| compound | symmetry | system | method | remark | result | experiment |
|---|---|---|---|---|---|---|
| tetragonal Al4 Ir1 Pd1 | P4/mmm | - | PBE | - | density 6.418 g/cm³; mean distance to the nearest neighbour 2.568 Å; lattice constant a 4.328 Å; lattice constant c 5.617 Å; mean distance from the Ir site to its 8 nearest neighbours 2.563 Å | - |
| monoclinic Al1 Ga2 O6 Sc1 | Cm | - | PBE | - | density 4.514 g/cm³; mean distance to the nearest neighbour 1.865 Å; lattice constant a 12.66 Å; lattice constant b 3.108 Å; lattice constant c 5.897 Å; β of the conventional cell 103.0 ° | - |
| LaScO3 | P21/m | - | PBEsol | - | density 4.942 g/cm³; mean distance to the nearest neighbour 2.086 Å; lattice constant a 6.110 Å; lattice constant b 3.986 Å; lattice constant c 6.661 Å; β of the conventional cell 106.1 ° | LaScO3 (perovskite, Pnma): density 5.786 g/cm³ (from unit-cell volume) |
| orthorhombic Bi1 Sr1 | Cmcm | - | PBEsol | - | density 6.884 g/cm³; mean distance to the nearest neighbour 3.398 Å; lattice constant a 4.812 Å; lattice constant b 12.57 Å; lattice constant c 4.732 Å; mean distance from the Bi site to its 9 nearest neighbours 3.476 Å | - |
| B1 PbTe | - | uniaxial strain ε = +2.4% along [001] | PBEsol | - | density 8.185 g/cm³; mean distance to the nearest neighbour 3.212 Å; shortest distance from Pb to its first shell of neighbours 3.212 Å; longest distance from Pb to its first shell of neighbours 3.292 Å; mean transverse strain -0.086 % | unstrained PbTe (altaite, Fm-3m): density 8.16 g/cm³ (293 K) |
| Nb2S2SeTe | P3m1 | - | PBE+D3(BJ) | - | density 6.091 g/cm³; mean distance to the nearest neighbour 2.561 Å; lattice constant a 3.394 Å; lattice constant c 12.48 Å; mean distance from the Nb site to its 6 nearest neighbours 2.581 Å | - |
| cubic As2 Zn3 | Ia3̄ | -2% equibiaxial strain in (001) | PBE | - | density 5.521 g/cm³; mean distance to the nearest neighbour 2.475 Å; shortest distance from As to its first shell of neighbours 2.462 Å; longest distance from As to its first shell of neighbours 2.564 Å; strain normal to the (001) plane 2.166 % | unstrained As2 Zn3 (phase not stated): density 5.528 g/cm³ (298 K) |
| monoclinic N6 Ta5 W1 | C2/m | - | PBE | - | density 15.03 g/cm³; mean distance to the nearest neighbour 2.227 Å; lattice constant a 12.81 Å; lattice constant b 2.914 Å; lattice constant c 7.756 Å; β of the conventional cell 116.5 ° | - |
| tetragonal Mo1 O5 V1 | I4mm | - | PBE | - | density 3.226 g/cm³; mean distance to the nearest neighbour 1.825 Å; lattice constant a 5.109 Å; lattice constant c 8.949 Å; mean distance from the V site to its 5 nearest neighbours 1.833 Å | - |
| tetragonal C1 N1 Ta1 Ti1 | P4/mmm | - | PBE | - | density 10.11 g/cm³; mean distance to the nearest neighbour 2.186 Å; lattice constant a 3.092 Å; lattice constant c 4.379 Å; mean distance from the Ta site to its 6 nearest neighbours 2.187 Å | - |
| orthorhombic Ag1 In1 O4 Sn1 | Pmc2₁ | - | PBEsol | - | density 7.406 g/cm³; mean distance to the nearest neighbour 2.129 Å; lattice constant a 3.256 Å; lattice constant b 10.14 Å; lattice constant c 5.507 Å; mean distance from the Ag site to its 5 nearest neighbours 2.397 Å | - |
| cubic Re1 Te2 | Pa3̄ | - | rev-vdW-DF2 | - | density 10.49 g/cm³; mean distance to the nearest neighbour 2.694 Å; lattice constant a 6.537 Å; shortest distance from Re to another atom 2.694 Å | Re1 Te2 (orthorhombic, Pbca): density 9.712 g/cm³ (X-ray density) |
| cubic Sc1 Si3 | Pm3̄m | - | PBE | - | density 3.440 g/cm³; mean distance to the nearest neighbour 2.804 Å; lattice constant a 3.966 Å; mean distance from the Si site to its 12 nearest neighbours 2.804 Å | - |
| monoclinic S4 Sn1 W1 | Cm | - | PBE+D3(BJ) | - | density 5.953 g/cm³; mean distance to the nearest neighbour 2.439 Å; lattice constant a 11.62 Å; lattice constant b 3.341 Å; lattice constant c 6.295 Å; β of the conventional cell 100.6 ° | - |
| MnFePd | P3m1 | - | LDA | - | density 10.51 g/cm³; mean distance to the nearest neighbour 2.380 Å; lattice constant a 2.534 Å; lattice constant c 6.171 Å; mean distance from the Pd site to its 12 nearest neighbours 2.586 Å | - |
| AlB2-type YSi₂ | - | - | PBEsol | - | density 4.315 g/cm³; mean distance to the nearest neighbour 2.584 Å; lattice constant a 4.072 Å; lattice constant c 3.887 Å; mean distance from the Y site to its 12 nearest neighbours 3.050 Å | density 4.265 g/cm³ (hexagonal, X-ray), a = 3.85, c = 4.14 Å (AlB2 type) |
| orthorhombic ordered Sn₀.₅Ge₀.₅O | Pmc2₁ | - | rev-vdW-DF2 | - | density 5.316 g/cm³; mean distance to the nearest neighbour 1.989 Å; lattice constant a 3.235 Å; lattice constant b 4.647 Å; lattice constant c 9.281 Å; mean distance from the O site to its 3 nearest neighbours 2.061 Å | - |
| rhombohedral Bi1 F6 Li1 | R3̄ | - | PBE | - | density 4.621 g/cm³; mean distance to the nearest neighbour 2.041 Å; lattice constant c 14.19 Å; mean distance from the Bi site to its 6 nearest neighbours 2.039 Å | a = 5.181, c = 13.99 Å (powder XRD) |
| hexagonal Hf1 S8 Ta1 W2 | P6̄m2 | - | PBE+D3(BJ) | - | density 7.294 g/cm³; mean distance to the nearest neighbour 2.457 Å; lattice constant a 3.274 Å; lattice constant c 24.12 Å; mean distance from the Hf site to its 6 nearest neighbours 2.499 Å | - |
| cubic Mn1 Se4 Y2 | Fd3̄m | - | PBE | - | density 4.673 g/cm³; mean distance to the nearest neighbour 2.652 Å; lattice constant a 11.60 Å; mean distance from the Mn site to its 4 nearest neighbours 2.566 Å | - |
| beta-CdAu | - | - | PBEsol | doubtful | density 14.00 g/cm³ | CdAu (trigonal, P31m): density 14.02 g/cm³ (298 K, X-ray density, X-ray diffraction) |
| NbWO5 | Amm2 | - | PBE | - | density 6.134 g/cm³; mean distance to the nearest neighbour 1.928 Å; lattice constant a 3.851 Å; lattice constant b 3.831 Å; lattice constant c 13.09 Å; mean distance from the Nb site to its 6 nearest neighbours 2.025 Å | - |
| tetragonal Ge2 Hf1 O8 Sn1 | I4̄ | - | PBEsol | - | density 7.660 g/cm³; mean distance to the nearest neighbour 1.838 Å; lattice constant a 4.834 Å; lattice constant c 10.59 Å; mean distance from the Sn site to its 8 nearest neighbours 2.198 Å | - |
| KTaO3 | Pm-3m | -1.6% biaxial strain in the (001) plane | PBEsol | - | density 7.194 g/cm³; mean distance to the nearest neighbour 2.134 Å; shortest distance from O to its first shell of neighbours 1.963 Å; longest distance from O to its first shell of neighbours 2.007 Å; strain normal to the (001) plane 0.576 % | unstrained KTaO3 (cubic perovskite, Pm-3m): density 7.022 g/cm³ (calculated from crystal structure) |